Computed values

| compound | space group | theory | computed E_gap [eV] | expt. |
|---|---|---|---|---|
| LuZnGaO4 | P4_122 | HSE | 4.33 | - |
| Ca9Ni8FeO18 | C2/m | r2SCAN+U | 2.72 | - |
| YBi3O6 | R3 | HSE | 3.65 | - |
| CaScGaSiO6 | P2_1/c | HSE | 6.33 | - |
| LaAl2N3 | Cmc2_1 | HSE | 2.77 | - |
| InBrF2 | I41/amd | G0W0 with spin-orbit coupling | 5.88 | - |
| ScBO | P-3m1 | r2SCAN+rVV10 | 0.00 | - |
| La8Pd9Se12 | I-42d | HSE | 1.96 | - |
| EuAg15BeAl7B8O32 | P1 | HSE | 0.11 | - |
| AgFeS2 | Pna2_1 | HSE | 1.84 | AgFeS2 (I-42d): band gap 0.88 eV (nanostructure, optical measurements on nanowire ensembles) |
| Lu6PtGe2Si7 | Pm | r²SCAN | 0.00 | - |
| Co2Cr3O12 | P2_13 | HSE | 3.07 | - |
| Ac4Cu3WO12 | R-3c | r2SCAN+U | 1.75 | - |
| Nb38WO40 | P4 | r²SCAN | 0.00 | - |
| RbMoSbO6 | Ima2 | HSE | 3.90 | - |
| Y2AgAlO5 | P-6m2 | evGW0 | 5.08 | - |